Calculated properties

According to PBEsol, IrIn2 (Fddd) (-2.25% uniaxial strain along [100]) has a cell volume per atom of 19.5 Å3/atom.
According to CHGNet 0.3.0 (machine-learned potential), MgMoF6 (P-31c) (+0.8% biaxial strain in the (0001) plane) has a cell volume per atom of 14.0 Å3/atom.
According to optB88-vdW, CrNbF6 (P4/mmm, #123) (moments aligned ferromagnetically) (remark: doubtful: the cell isn't fully relaxed) has a cell volume per atom of 16.0 Å3/atom. As measured, CrNbF6 (I4/mmm) has a volume of 16.22 Å³/atom (293 K, diffraction).
At the PET-MAD-S 1.6 (machine-learned potential) level, Ti5Al (Cmmm, #65) ((001) plane strained biaxially by -0.8%) shows a cell volume per atom of 16.8 Å3/atom.
According to SevenNet-0 (machine-learned potential), UCuBi2 (P4/nmm) (remark: not the ground state) has a cell volume per atom of 24.2 Å3/atom.
According to PET-OMat-S (machine-learned potential), La2Cu3Al4Ge (P-4m2, #115) has a cell volume per atom of 19.2 Å3/atom.
At the r2SCAN level, Hf3CN2 (C2/m) shows a cell volume per atom of 11.8 Å3/atom.
At the r2SCAN level, In4N3P (Pm, #6) shows a cell volume per atom of 17.8 Å3/atom.